Simulation summary

Compound  Space group  Case  Theory  Remark  Result  experimental value
orthorhombic Ca$_2$Sr$_2$As$_2$O  Cmm2  +2% biaxial strain parallel to (100)  PBEsol  -  calculated band gap 1.18 eV  -
wurtzite InSb  P63mc  +2% biaxial strain in the (0001) plane  r2SCAN  -  strain normal to the (0001) plane -0.906 %  -
tetragonal MnNa$_2$GeO$_5$  P4/nmm  -  PBE+U  -  lattice constant a 6.633 Å; lattice constant c 5.242 Å  -
CuAu-I-type Ga$_2$AsSb  -  under uniaxial strain of +1.5% in the [001] direction  PBE  doubtful  mean transverse strain -0.371 %  -
cubic TiNF  F$\bar{4}$3m  -  PBE  -  lowest optical phonon at the zone centre (negative if imaginary) 145.4 cm⁻¹  -
orthorhombic HFeSe$_2$  Pnnm  (001) biaxial strain, ε$_∥$ = +2%, ε$_⊥$ = 0  PBE  doubtful  density of states within about 0.2 eV of the Fermi level 0.547 states/eV per atom; spin polarisation near the Fermi level -24.12 %  -
cubic TaNaO$_3$  -  -  PBE  -  volume 12.5 Å³/atom  volume = 12.15 Å³/atom (diffraction)
hexagonal BN  -  -  rev-vdW-DF2  -  calculated smallest direct gap 3.569 eV  BN (hexagonal (h-BN), P63/mmc): smallest direct gap = 6.4 eV (film, 300 K, photocurrent spectroscopy)
monoclinic MoHfS$_4$  C2/m  -  rev-vdW-DF2  -  calculated band gap 0.00 eV  -
Mn4O3S3  R32  -  MACE-MPA-0 (machine-learned potential)  -  volume 15.1 Å³/atom  -
rhombohedral Bi$_2$AlIn  R$\bar{3}$m  -  LDA  -  density of states within about 0.2 eV of the Fermi level 0.621 states/eV per atom; mean Fermi velocity 8.089 10⁵ m/s  -
cubic Ir$_3$CoHf$_4$Sb$_4$  P$\bar{4}$3m  under uniaxial strain of +3% in the [111] direction  PBEsol  -  hole mass (harmonic mean over directions) 0.324 m_e; energy relative to the unstrained cell 10.88 meV/atom; uniaxial stress, positive in tension 5.818 GPa  -